{"compound": "CaGa2O4", "space_group": "P21", "method": "DD-r²SCANH", "calculated smallest direct gap [eV]": 6.378}
{"compound": "MgGeSe2", "space_group": "P63mc", "system": "on the lattice of MgGeS2", "method": "DSH", "calculated smallest direct gap [eV]": 2.716}
{"compound": "MgH2CdO2Cl2", "space_group": "P3m1", "method": "TPSS", "calculated smallest direct gap [eV]": 3.251}
{"compound": "CaAl2O4", "space_group": "P21/m", "system": "+1.6% biaxial strain in the (001) plane", "method": "DSH", "calculated smallest direct gap [eV]": 8.720}
{"compound": "Ba3AsCl3", "space_group": "Pm-3m", "method": "HSE06 hybrid DFT", "calculated smallest direct gap [eV]": 1.667}
{"compound": "scheelite LaNbO4", "method": "HSE06 hybrid DFT", "calculated smallest direct gap [eV]": 5.845, "experiment": "LaNbO4 (C2/c): optical gap = 4.35 eV (from a fit that allows for excitons, at an unstated temperature, by diffuse reflectance, on a powder)"}
{"compound": "Cd2Mg5O7", "space_group": "R3m", "method": "HSE06 hybrid DFT", "calculated smallest direct gap [eV]": 2.465}
{"compound": "glaserite-type K3LuV2O8", "method": "DD-r²SCANH", "calculated smallest direct gap [eV]": 6.725}
{"compound": "In2Ga3P4As", "space_group": "R3m", "method": "HSE06 hybrid DFT", "calculated smallest direct gap [eV]": 1.035, "hole mass (harmonic mean over directions) [m_e]": 0.240}
{"compound": "rhombohedral Bi2Te3", "space_group": "R-3m", "system": "+1.5% uniaxial strain along [11-20]", "method": "RS-DDH", "calculated smallest direct gap [eV]": 0.570, "experiment": "unstrained Bi2Te3 (R-3m): smallest direct gap = 0.18 eV"}
{"compound": "Ba3CaTa2O9", "space_group": "P-3m1", "method": "DFT (PBEsol)", "calculated smallest direct gap [eV]": 3.471}
{"compound": "Na2Hf2O5", "space_group": "C2/m", "system": "+1.5% uniaxial strain along [100], other dimensions held", "method": "DD-PBE0", "calculated smallest direct gap [eV]": 6.655}